Simulation summary

With HSE06@PBE, we obtain for NbTaLiNaO₆ (R3) a calculated band gap of 5.12 eV.

With mBJ, we obtain for ScAl2B5N8 (Cm) a calculated band gap of 3.60 eV.

With PBEsol, we obtain for In₃ZnSe₃S (Pm3̄m) a calculated band gap of 0.00 eV.

Calculations on a 2D sheet of BiSbI₆ (R3) (1L) with GLLB-SC yield a calculated band gap of 3.66 eV.

Calculations on the (11-20) surface of wurtzite InN (P63mc) (7.2 Å film) with r2SCAN yield a calculated band gap of 0.70 eV. As measured, bulk InN (wurtzite, P63mc) has a band gap of 0.7 eV (298 K, approximate).

Calculations on SnO₂(0001) (P3₂21) (thickness t = 10.4 Å) with MS2 yield a calculated band gap of 2.07 eV. When bulk SnO2 (P42/mnm) is measured, the band gap is 3.5 eV (approximate).

With HSE06@PBE, we obtain for Zn₃S₂Se (Cc) a calculated band gap of 3.21 eV.

With GLLB-SC, we obtain for wurtzite ZnTe (P63mc) a calculated band gap of 2.13 eV. In experiments on ZnTe (P63mc), the band gap is 2.3 eV (nanostructure, micro-photoluminescence of single nanowires at room temperature).

Calculations on GeSiO₄(100) (P4̄2₁m) (thickness t = 4.3 Å) with HSE06@PBE yield a calculated band gap of 4.90 eV.

With r2SCAN, we obtain for AlScN₂(110) (P4/mmm) (thickness t = 6.5 Å) a calculated band gap of 1.67 eV.

With HSE06@PBE, we obtain for Hf2ZrSnSe8 (P1) a calculated band gap of 0.67 eV.

With LDA, we obtain for tetragonal NbKO₃ a calculated band gap of 1.58 eV.

Calculations on GaBN₂(112̄0) (P3m1) (thickness t = 4.3 Å) with HSE06@PBE yield a calculated band gap of 2.77 eV.

Calculations on a 2D sheet of BiYI₆ (R3) (1L) with PBE+D3(BJ) yield a calculated band gap of 3.08 eV.

Calculations on SnPb₄S₅(010) (Immm) (thickness t = 5.8 Å) with LDA yield a calculated band gap of 1.21 eV. In the lab, bulk Pb0.8Sn0.2S (alloy, Pnma) shows a band gap of 1.22 eV (295 K, diffuse reflectance).

Calculations on the (100) surface of AgIn (C2/m) (7.2 Å film) with PBEsol yield a calculated band gap of 0.00 eV.